ReTe2 (Pa-3, cubic); GGA-PBEsol; computed band gap E_g 0.00 eV
SnSSe (P2/m, monoclinic); HSE06+D3; computed band gap E_g 1.69 eV; vs experimental value: SnSSe (alloy, P-3m1): band gap 1.59 eV (nanostructure, diffuse reflectance)
WMo2Cr (F-43m, cubic); r²SCAN; ΔH_f 0.12 eV per atom
Zr4Zn3Al (P4/mmm, tetragonal), neutral interstitial B (B(i)), 32-atom cell; optB88-vdW; DOS near E_F (about ±0.4 eV) 0.665 states/eV per atom
FeCo3B4 (Cm, monoclinic); PET-OMat-S (machine-learned potential); bulk elastic modulus 289 GPa
MoSi2-type Ti2Pd (I4/mmm, tetragonal), Hf incorporated on the Ti sublattice (Hf(Ti)), 1 in 18; SOGGA; DOS near E_F (about ±0.4 eV) 0.778 states/eV per atom
Ca2Mg10AlIn2Ga (C2); GGA-PBEsol; computed band gap E_g 0.00 eV
Zr2ZnN (100) surface (Cmcm, orthorhombic), 4.9 Å film; HSE (remark: doubtful: it includes the strain energy of another functional's geometry); surface formation energy 2.17 J m-2
celestine (SrSO4) (Pnma, orthorhombic), (001) slab, 6.9 Å film; GGA-PBEsol; EA 1.88 eV
SrV2O6 (010) surface (C2/m, monoclinic), 3.6 Å film; HISS+SOC; ionization energy 8.61 eV
Ti3Pd5 (P4/mmm, tetragonal), Zr incorporated on the Ti sublattice (Zr(Ti)) (next to 9 Pd and 5 Ti), 1 in 12; r²SCAN+SOC; DOS near E_F (about ±0.4 eV) 0.679 states/eV per atom
wurtzite GaN (P63mc, hexagonal), Eu incorporated on the Ga sublattice (Eu(Ga)), 1 in 18; r²SCAN; total spin magnetic moment of the cell 6 μB; highest spin magnetic moment among all atomic sites 6.028 μB